| crystal | symmetry | case | theory | remark | result | experimental value |
|---|---|---|---|---|---|---|
| Ni8InSn2 | Immm | neutral antisite indium on the tin sublattice, 33-atom cell, from the pure elements | SevenNet-0 (machine-learned potential) | - | formation energy 0.52 eV | - |
| BaAuGe | P6_3/mmc | neutral germanium self-interstitial, 24-atom cell, from the pure elements | BEEF-vdW | doubtful: it includes the strain energy of another functional's geometry | formation energy 0.43 eV | - |
| β-V2O5 | P2_1/m | substitutional lead impurity at the vanadium site (4-fold site), 1 in 8 | LDA | doubtful | theoretical widest gap near the Fermi level 1.035 eV | undoped V2O5 (Pmmn): band gap 2.06 eV (powder, diffuse reflectance) |
| Na2CrF4 | P21/c | - | PBEsol | - | volume 12.9 Å³ per atom | volume 12.92 Å³/atom (diffraction) |
| MnAu2Ga | Fm-3m | neutral gallium vacancy, 32-atom cell | PBEsol | - | density of states within about 0.4 eV of the Fermi level 0.434 states/eV per atom; spin polarisation near the Fermi level -19.36 %; net spin moment of the cell 31.74 μB; largest spin moment on one atom 3.991 μB | - |
| wolframite-type ScTaO4 | - | substitutional ruthenium impurity at the scandium site, 1 in 4 | PBEsol | - | net spin moment of the cell 1 μB; largest spin moment on one atom 0.645 μB | - |
| Cu2SiSe3 | Imm2 | (100) surface, 11.7 Å film | r2SCAN+D3(BJ)-ATM | - | electron affinity 4.74 eV | - |
| BaMgAu2Zn2(10-10) surface | P-3m1 | 3.9 Å film | r2SCAN | - | surface energy 0.98 J/m² | - |
| ordered ZrGe1.5Si0.5N4 | Imm2 | neutral zirconium vacancy, 28-atom cell, from the pure elements | PBEsol | - | formation energy 9.94 eV | - |
| Ni3Ga2Al(11-20) surface | P-3m1 | 8.1 Å film | r2SCAN | - | surface energy 1.40 J/m² | - |
| TaMoSe4 | C2/m | - | MACE-MPA-0 (machine-learned potential) | doubtful: it includes the strain energy of another functional's geometry | formation energy -0.72 eV per atom | - |
| CdMgZnO3 | Cmc21 | - | MACE-MPA-0 (machine-learned potential) | - | volume 13.6 Å³ per atom | - |
| Zr3PTe14 | Cm | middle pair | r2SCAN+D3(BJ) | doubtful: the cells may differ in a second way, such as a distortion that only some of them made, so their differences needn't come from the stated change | interaction energy of the pair (negative for attraction) 0.001 eV | - |
| Rb3RhCl6 | P-3m1 | - | r2SCAN | - | formation energy -1.72 eV per atom | - |
| Cd7Se3Te4 | R3m | substitutional antimony impurity at the selenium site (site 1 of 3), 1 in 9 | PBEsol | doubtful: the moment doesn't fit the electron count, so bands are partly filled on this k-mesh | net spin moment of the cell 0.506 μB; largest spin moment on one atom 0.083 μB | - |
| Ge5Si2C | Pm | substitutional aluminum impurity at the germanium site (site 4 of 5), 5% Al | N12 | - | density of states within about 0.4 eV of the Fermi level 0.150 states/eV per atom | - |